Simulation summary

| Formula | Space group | System | lab value | Theory | Remark | Result |
|---|---|---|---|---|---|---|
| Rh₂Pd₃ | R-3m, no. 166 | - | - | PBEsol | - | mean atomic volume 14.1 Å^3/atom |
| YNiCu | Pmma, no. 51 | (100) biaxial strain, ε = +1% | - | r²SCAN+rVV10 | - | density of states within about 0.2 eV of the Fermi energy 0.606 states/eV per atom; strain energy E_s 0.978 meV atom⁻¹; mean in-plane stress (negative in compression) 0.903 GPa |
| CuNi₄Al₅ | P3m1, no. 156 | at 2 GPa | - | SOGGA | - | mean atomic volume 12.4 Å^3/atom |
| C6H4ClNO2 | P-1 | at 4.5 GPa | C6H4ClNO2 (P-1) at ambient pressure: volume = 11.01 Å³/atom (90 K, diffraction) | r²SCAN+D3(BJ) | - | mean atomic volume 9.0 Å^3/atom |
| Mo₂S₂SeTe | P3m1, no. 156 | (0001) biaxial strain, ε = -1% | - | rev-vdW-DF2 | - | direction-averaged hole mass m_h (harmonic mean) 1.206 m₀; strain energy E_s 3.052 meV atom⁻¹; mean in-plane stress (negative in compression) -2.322 GPa |
| cubic strontium titanate | Pm-3m, no. 221 | (111) biaxial strain, ε = +2.4% | unstrained SrTiO3 (cubic perovskite, Pm-3m): band gap = 3.3 eV (indirect, approximate) | HSE06 | - | theoretical bandgap 3.12 eV |
| C₅H₄O₃ | P2₁/c, no. 14 | at 4 GPa | - | HSE06+D3 | - | theoretical bandgap 4.40 eV |
| Nb₂Co₂GaBi | I-42d, no. 122 | - | - | LDA | - | mean atomic volume 16.4 Å^3/atom |
| CdPb₄Se₅ | I4/mmm, no. 139 | - | - | PET-OMat-S (machine-learned potential) | - | mean atomic volume 28.9 Å^3/atom |
| zinc antimonate | P-31m, no. 162 | - | ZnSb2O6 (P42/mnm): band gap = 3.31 eV (single crystal, 295 K, UV-vis absorption edge) | PBEsol | doubtful | theoretical minimum direct energy gap 1.548 eV |
| PtCuNi | P3m1 | - | - | PBEsol | - | density of states within about 0.2 eV of the Fermi energy 1.249 states/eV per atom; DOS spin polarization near E_F -44.17 %; highest spin magnetic moment among all atomic sites 0.662 μB |
| C₈H₉N₃O₂S₂ | P-1, no. 2 | - | a = 7.377, b = 8.17, c = 8.548 Å (single crystal, 293 K, single-crystal X-ray diffraction, on the paper's own axes) | r²SCAN+D3(BJ) | - | a 7.230 Å; cell length b 8.093 Å; c lattice constant 8.383 Å; ρ 1.686 g/cm³; average nearest-neighbour interatomic distance 1.221 Å |
| Ru2Ir3Co | Amm2 | +2% uniaxial strain along [100] | - | LDA | - | total magnetic moment per atom 0.11 μB/atom |
| stannite Cu₂ZnSiTe₄ | - | +2.4% equibiaxial strain in (001), other strain components zero | - | SevenNet-l3i5 (machine-learned potential) | - | strain energy E_s 9.854 meV atom⁻¹; mean in-plane stress (negative in compression) 2.275 GPa |
| tetragonal indium monotelluride | I4/mcm, no. 140 | - | band gap = 0.22 eV (polycrystal, optical absorption) | HSE06 | - | theoretical minimum direct energy gap 0.353 eV |
| VRh | P4/mmm | - | - | BEEF-vdW | - | formation enthalpy -0.35 eV per atom |
| HfTa | Pm-3m | -2.25% biaxial strain in the (001) plane, other dimensions held | - | HSE06 | - | theoretical bandgap 0.00 eV |
| CsBaP | F-43m, no. 216 | - | - | r2SCAN | - | theoretical minimum direct energy gap 1.220 eV |
| Li₂SrCrO₄ | I-42m, no. 121 | - | - | HSE06 | - | elastic stiffness coefficient c44 39.70 GPa; highest spin magnetic moment among all atomic sites 1.654 μB; Poisson's ratio ν_H in the Hill approximation 0.290; longitudinal wave velocity of the polycrystalline aggregate 6.144 km s⁻¹; aggregate shear-wave velocity V_S 3.339 km s⁻¹; elastic Debye temperature θ_D 488.1 K |
| La₂Pt₈NiPd | P-6m2, no. 187 | - | - | HSE06 | - | density of states within about 0.4 eV of the Fermi energy 0.554 states/eV per atom |
| Ti3TaC2N2 | R-3m | +2.25% biaxial strain in the (10-10) plane, other dimensions held | - | PBEsol | - | average nearest-neighbour interatomic distance 2.152 Å; minimum first-shell coordination distance d_min of Ta 2.206 Å; maximum distance from Ta to its first-shell neighbors 2.223 Å |
| Cs₂AuRhF₆ | Fm-3m, no. 225 | lattice fixed to that of Cs₂AgRhF₆ | - | PBEsol | - | theoretical minimum direct energy gap 0.543 eV |
| Y₂InGaC₂O₂ | P3m1, no. 156 | - | - | WC | doubtful: it includes the strain energy of another functional's geometry | formation enthalpy -1.28 eV per atom |
| Ca₃Hg₃As₂Sb | P-62m, no. 189 | - | - | PBEsol | without LO-TO splitting | highest optical phonon frequency at Γ 169 1/cm |